1. NaTiO(BO₃) (P-6c2, hexagonal), compare: mixture: LDA LDA equilibrium volume 11.01 A^3/atom, LDA formation energy -2.830 eV atom⁻¹
2. Sr₃ICl₅ (R3m, rhombohedral): HSE06+D3 computed band gap 5.7 eV
3. Tl₂CdF₄ (Pbam, orthorhombic): r2SCAN computed band gap 2.7 eV
4. Na5AgAs2 (R-3m): r2SCAN formation energy per atom -0.5 eV atom⁻¹
5. CsLi2Bi (Pmmn): HSE06 computed band gap 0.9 eV
6. Sr2(HF2)F5 (P-3m1), start: HSE06: G₀W₀@HSE06 minimum direct energy gap E_g from HSE06-based G₀W₀ 7.69 eV, excess of the smallest direct quasiparticle bandgap over the fundamental one in one-shot GW from HSE06 0.04 eV
7. P2Br3Cl4 (P-1): r²SCAN+D4 computed minimum direct band gap 1.92 eV
8. KAsF₆ (potassium hexafluoroarsenate(V)) (R-3, rhombohedral): G₀W₀@r²SCAN minimum direct G0W0 band gap (r2SCAN starting point) 11.19 eV, energy of the minimum direct gap above E_g in r²SCAN-based G₀W₀ 0.00 eV
9. NaCdSb (Pnma, orthorhombic): r²SCAN+rVV10 computed band gap 0.4 eV
10. Zr₈H₉ (Fm-3m, cubic): r2SCAN formation energy per atom -0.4 eV atom⁻¹
11. NaAcS2 (I41/amd): r²SCAN+rVV10 mass density 4.79 g/cm^3, ΔE vs. competing phases -12 meV per atom, cohesive energy 4.89 eV atom⁻¹
12. CaTa2O6 (P-31m): PBE mean atomic volume 14 A^3/atom; vs lab value: CaTa2O6 (Pnma): volume 12.41 Å³/atom (diffraction)